Calculated properties

## tetragonal VScGeH (I4/mmm)
r²SCAN results
volume per atom: 13.0 Å^3/atom

## trigonal GePH (P3m1)
HSE results
calculated smallest valence-to-conduction band separation at the same k-point: 3.40 eV

## tetragonal PdTi$_{4}$Sb (I422)
r²SCAN results
magnetic moment per atom: 0.00 μB per atom

## trigonal Ag$_{3}$IrC$_{6}$N$_{6}$ (P-31m)
r²SCAN results
remark: without LO-TO splitting
highest phonon wavenumber at q = 0 (without LO–TO splitting): 2281 cm^-1

## rhombohedral BaHSI (R3m)
r2SCAN+rVV10 results
volume per atom: 33.3 Å^3/atom

## orthorhombic AuCs (Pnma)
an independent-particle absorption spectrum (r2SCAN+rVV10, shifted to HSE06's gap) results
photon energy at which the absorption coefficient reaches 1 μm⁻¹: 1.12 eV
high-frequency dielectric constant ε$_{∞}$ in the independent-particle approximation: 8.36
polarization anisotropy of the absorption onset: 0.62 eV
calculated offset of the absorption edge above E$_{g}$: 0.27 eV

## B20 CoSi (P213)
r2SCAN, Reuss's bound at 300 K results
r2SCAN-calculated K$_{Reuss}$ at 300 K: 234.4 GPa
experimental value: bulk modulus 207 GPa

## tetragonal KF$_{5}$ (I4/mmm)
vdW-DF3-opt2 results
calculated smallest valence-to-conduction band separation at the same k-point: 1.56 eV

## monoclinic I$_{2}$O$_{5}$ (C2), window: 120 400
GGA-PBEsol results
dominant Raman peak position (120–400 cm⁻¹ window): 121 cm^-1
absolute Raman efficiency of the dominant line in the 120–400 cm⁻¹ window: 1042.0 10⁻⁹ per cm and steradian
combined scattering efficiency of all Raman peaks from 120 to 400 cm⁻¹ (longitudinal optical phonons omitted): 3020.9 10⁻⁹ per cm and steradian
area of the most intense Raman band in the 120–400 cm⁻¹ range as a percentage of the full-spectrum area: 14 %
highest Γ-point phonon frequency without LO–TO splitting: 782 cm^-1
experimental value: I2O5 (P21/c): highest zone-centre phonon 834 cm⁻¹ (Raman spectroscopy)

## cubic AlLiC (F-43m)
G0W0@r2SCAN results
offset of the lowest direct bandgap above the fundamental bandgap in one-shot GW before excitonic corrections: 2.72 eV

## Hf3F11 (C2)
r²SCAN results
volume per atom: 12.7 Å^3/atom

## trigonal TaSn$_{2}$AlO$_{6}$ (P-31c)
a calculation of effective masses (r2SCAN on HSE06's structure, without spin-orbit coupling) results
absolute VBM offset between spin channels: 0.00 eV

## Ba2Sr4N3H3 (C2/m)
DD-r2SCANH with spin-orbit coupling results
excess of the smallest direct bandgap over the fundamental bandgap at the DD-r2SCANH level: 0.07 eV

## cubic Bi$_{4}$La$_{3}$Ba (Pm-3m)
linear response in r2SCAN results
EPC constant λ calculated with r2SCAN: 0.28

## tetragonal ZnLi$_{4}$O$_{3}$ (I-4m2)
QSGW results
calculated band gap: 7.63 eV

## orthorhombic AuHgRbSe$_{2}$ (Pccm)
r2SCAN+rVV10 results
hole effective mass in the heaviest direction: 4.97 m_e
energy separation between the highest and second-highest valence bands at the VBM k-point: 0.20 eV
minimum energy separation to the next conduction band for states near the CBM: 0.46 eV
closest approach in energy of the top valence band to the next lower band around the VBM: 0.08 eV

## tetragonal ZnCu$_{3}$Ca$_{2}$Si$_{4}$ (P-4m2)
GGA-PBEsol results
density: 4.64 g/cm^3
electronic density of states at the Fermi level N(E$_{F}$): 0.26 per eV per atom

## cubic Ga$_{4}$Zn$_{4}$Ca$_{7}$ (P-43m)
r2SCAN+rVV10 results
formation enthalpy: -0.34 eV atom⁻¹

## hexagonal Na$_{2}$O$_{2}$ (P6/m)
HSE results
calculated smallest valence-to-conduction band separation at the same k-point: 2.88 eV

## orthorhombic In$_{2}$ZnSe$_{3}$S (Amm2)
r²SCAN results
hole effective mass in the heaviest direction: 5.72 m_e
energy separation between the highest and second-highest valence bands at the VBM k-point: 0.54 eV
minimum energy separation to the next conduction band for states near the CBM: 0.78 eV
closest approach in energy of the top valence band to the next lower band around the VBM: 0.44 eV

## orthorhombic TiNaKO$_{3}$ (Cmcm), gap: G0W0
the Bethe-Salpeter equation (on r2SCAN's bands) results
Bethe-Salpeter binding energy E$_{b}$ of the first singlet exciton: 1.832 eV
energy separation from S$_{1}$ to the first bright excitonic state: 0.000 meV
energy of the first non-dark singlet exciton relative to the lowest singlet: 0.000 meV
total oscillator strength of the lowest bright exciton: 0.33 per nm³
polarization-maximized oscillator strength of the lowest bright excitonic transition: 1.0 per nm³
energy of the lowest singlet exciton relative to the lowest triplet: 77.5 meV

## monoclinic Pt$_{2}$MgCa$_{3}$ (P2$_{1}$/m)
r2SCAN+rVV10 results
solar absorptance α$_{s}$ (flat surface): 40 %
mean absorption cross section per unit volume of a small sphere in water at wavelengths from 400 to 700 nm: 30.0 μm² per μm³

## tetragonal Rb$_{3}$F$_{5}$ (P4/mmm)
r²SCAN results
magnetic moment per atom: 0.00 μB per atom

## rosiaite (PbSb$_{2}$O$_{6}$)
HSE results
calculated band gap: 3.29 eV
experimental value: optical gap 3.54 eV (taking the edge as indirect, at an unstated temperature, by diffuse reflectance, on a powder)

## chalcopyrite AgGaSe2 (I-42d)
r2SCAN+rVV10 results
density: 5.69 g/cm^3
E$_{hull}$ (compound itself excluded from the hull): -28 meV atom⁻¹
cohesive energy of the solid: 3.42 eV atom⁻¹
experimental value: density 5.84 g/cm³ (chalcopyrite, X-ray), cohesive energy 3.651 eV per atom (mass spectrometry)

## tetragonal Al$_{2}$ZnSrSi (I4mm)
phonons alone in r2SCAN, at 300 K results
electronic mean free path ℓ at T = 300 K calculated with r²SCAN: 8.6 nm

## NaCa2SiN3 (C2/m)
r²SCAN results
volume per atom: 13.3 Å^3/atom

## Cs3Zr4Se8 (Pm)
r2SCAN+rVV10 results
net transport spin polarization along the majority-spin direction: 0.0 %
root-mean-square band velocity at E$_{F}$: 4.02 10⁵ m/s
min. plasma freq. over all directions: 0.20 eV
product of bulk resistivity and electron mean free path: 42.0 10⁻¹⁶ Ω m²
ρλ along the best axis: 19.9 10⁻¹⁶ Ω m²
ω$_{p}$ (maximum over directions): 3.31 eV

## brannerite-type V$_{2}$CdO$_{6}$
r2SCAN+rVV10 results
density: 4.89 g/cm^3
E$_{hull}$ (compound itself excluded from the hull): -25 meV atom⁻¹
cohesive energy of the solid: 5.49 eV atom⁻¹
experimental value: density 4280 kg/m³

## orthorhombic TaDyPb$_{2}$O$_{6}$ (Pnma)
HSE results
remark: 4f levels left out
calculated band gap: 3.78 eV

## cubic TlAs (Fm-3m)
r²SCAN results
formation enthalpy: 0.20 eV atom⁻¹

## Ge2SiH (R-3m)
r²SCAN results
r2SCAN high-frequency relative permittivity: 9.82